Computed values

Task: estimate the PBE result for Co3 Fe1(110) (space group #123) (3.5 Å thick film).
Answer: surface energy per unit area 2.39 J/m2

Task: estimate the PBEsol result for Co1 Mo1 Ti1(010) (space group #46) (5.8 Å thick film).
Answer: WF 3.72 eV

Task: estimate the RPBE result for Se1 Te2 Zn3(11-20) (space group #156) (6.3 Å thick film).
Answer: electron affinity χ 3.41 eV

Task: estimate the r2SCAN result for P at the S position (next to 3 Hf) in Hf1 S2 Se2 Ti1 (space group #156) (1-in-8 replacement) (remark: doubtful: it includes the strain energy of another functional's geometry).
Answer: substitution energy 2.61 eV

Q: What does r2SCAN give for ordered Si0.5Ge0.5C (space group #115)?
A: The average volume per atom is 11.1 Å3/atom.

Q: What does PBEsol give for C2 Si1 Ti1(11-20) (space group #156) (4.9 Å thick film)?
A: The surface energy per unit area is 2.23 J/m2.

Q: What does PBE give for Ga4 In1 N8 Sc3 (space group #1) (remark: doubtful: it includes the strain energy of another functional's geometry)?
A: The mixing enthalpy with respect to Cm InGaN2 and Cm ScGaN2 is 2.351 meV atom⁻¹.

Task: estimate the PBE result for the (110) surface of ScNbSi2 (space group Pmn21) (9.8 Å film).
Answer: surface energy per unit area 1.74 J/m2

Task: estimate the revPBE result for As at the N position in 2H-AlN (1-in-18 replacement) (remark: doubtful: it includes the strain energy of another functional's geometry).
Answer: substitution energy 4.86 eV

Task: estimate the GFN1-xTB (tight binding) result for C1 Si2 (space group #12).
Answer: N(E) within ~0.4 eV of E_F 0.104 states/eV per atom

Q: What does EAM (force field) give for Ta2 Ti1(0001) (space group #164) (8.5 Å thick film)?
A: The surface energy per unit area is 2.35 J/m2.

Task: estimate the HSE06@PBE result for InGa5P3As3 (space group P31m).
Answer: theoretical lowest direct bandgap 1.080 eV

Q: What does PBE0@PBE give for ferroelectric NaNO2(010) (5.4 Å thick film)?
A: The theoretical E_g is 5.28 eV.
In experiments on bulk NaNO2 (Imm2), the optical gap is 3.22 eV (77 K, optical absorption onset).

Q: What does PET-OMat-S (machine-learned potential) give for Al1 Mn2 Zn1 (space group #123)?
A: The C44 is 106.4 GPa.

Q: What does PW91 give for Hf at the Y position in half-Heusler YPtSb (1-in-8 replacement) (remark: doubtful: it includes the strain energy of another functional's geometry)?
A: The substitution energy is 1.38 eV.

Task: estimate the HSE06@PBE result for Cl3 Ge1 Rb1 (space group #11).
Answer: theoretical E_g 4.51 eV
In experiments on Cl3 Ge1 Rb1 (P21/m), the optical gap is 3.9 eV (powder, UV-visible absorption edge).

Task: estimate the LDA result for Ag1 Pb1 Pt1 (space group #74).
Answer: a-axis length 5.537 Å, length of lattice vector b 5.702 Å, c lattice constant 7.310 Å, D_calc 14.68 g/cm3, mean nearest-neighbour distance 2.789 Å and average distance from Pb to its 16 nearest neighbors 3.246 Å

Task: estimate the PBEsol result for Ge1 O3 Pb1(001) (space group #12) (20.1 Å thick film).
Answer: surface energy per unit area 0.36 J/m2

Task: estimate the SevenNet-l3i5 (machine-learned potential) result for orthorhombic WP(001) (6.3 Å thick film).
Answer: surface energy per unit area 1.63 J/m2

Task: estimate the r2SCAN result for the (0001) surface of CrSi2 (space group P6422) (6.3 Å film).
Answer: surface energy per unit area 2.01 J/m2

Q: What does PBEsol give for the (100) surface of HfO2 (space group Pca21) (7.8 Å film) (remark: doubtful: a label or description may not fit the structure that was computed)?
A: The surface energy per unit area is 1.54 J/m2.

Q: What does LDA give for Ag1 Li1 S1(100) (space group #63) (4.5 Å thick film)?
A: The mean nearest-neighbour distance is 2.328 Å, the vertical distance between the film's topmost and bottommost nuclei is 2.747 Å and the minimum interatomic distance is 2.316 Å.

Task: estimate the LDA result for a neutral Al-on-P antisite (next to 3 Al and 1 Ga) in Al2 As1 Ga3 P4 (space group #44) (30 atoms/cell) (remark: doubtful: the moment doesn't fit the electron count, so bands are partly filled on this k-mesh).
Answer: total spin magnetic moment of the cell 0.772 μB and maximum local spin moment 0.071 μB

Q: What does r2SCAN give for Co2 Fe3(010) (space group #69) (3.9 Å thick film)?
A: The N(E) within ~0.2 eV of E_F is 0.729 states/eV per atom, the spin polarisation in the vicinity of the Fermi level is -64.49 % and the maximum local spin moment is 2.893 μB.